ZrSnPt3Se10 [No. 156]; HSE06+D3(BJ); formation energy: -0.68 eV per atom
CoNiAgCu [No. 25]; TM; density of states within about 0.2 eV of the Fermi level: 0.762 states/eV per atom; mean Fermi velocity: 3.407 10⁵ m/s; spin polarisation near the Fermi level: -49.38 %; largest spin moment on one atom: 1.812 μB
RbBeAs [No. 194]; r2SCAN; elastic constant C13: 8.31 GPa; elastic constant C33: 75.03 GPa; elastic constant C44: 19.54 GPa; Poisson's ratio (Hill average): 0.197; longitudinal speed of sound in a polycrystal: 4.660 km/s; transverse speed of sound in a polycrystal: 2.864 km/s
dinickel silicide (Ni2Si) [No. 225], lattice fixed to that of Pd2Si; PBEsol+DMFT; largest lasting moment of a d shell in the paramagnet: 0.095 μB; largest instantaneous moment of a d shell: 1.018 μB; mass enhancement of the quasiparticles: 1.445
VFeCoPt [Pmmm]; PET-OMat-S (machine-learned potential) (remark: without LO-TO splitting); highest zone-center phonon frequency: 238 cm⁻¹
V5CoPb2 [P-4m2]; MACE-MPA-0 (machine-learned potential); formation energy: 0.27 eV per atom
Mo3SSe5 [Cm], +1.5% biaxial strain in the (001) plane; GFN1-xTB (tight binding); hole mass (harmonic mean over directions): 1.656 m_e
Ca2CdTe3 [No. 71], lattice fixed to that of Ca2MgTe3; RS-DDH; calculated band gap: 1.68 eV
LiSr2AgP2 [P-6m2], on the lattice of LiBa2AgP2; PBEsol; calculated smallest direct gap: 0.185 eV
Pb2HfSnO6 [No. 225]; MS1 (remark: doubtful); hole mass (harmonic mean over directions): 0.806 m_e
RbCeTe2 [No. 166]; M05-2X; largest spin moment on one atom: 1.036 μB
1T-MoS2 [P-3m1], at 4 GPa; HSE06+D3(BJ); volume: 15.4 Å³ per atom [experiment: MoS2 (R3m) at ambient pressure: volume 17.68 Å³/atom (diffraction)]
Sc4AsSe3 [No. 65]; WC; density of states within about 0.2 eV of the Fermi level: 0.504 states/eV per atom
Pd5Ag [No. 12], ε_biax = +2% in the (001) plane, all other strains zero; HSE06; density of states within about 0.2 eV of the Fermi level: 1.133 states/eV per atom
Al4GaN4As [I-4m2], +3% uniaxial strain along [001]; PBEsol; volume: 12.6 Å³ per atom
ZrSn2S2Se4 [Cm]; r²SCAN+rVV10; calculated smallest direct gap: 1.112 eV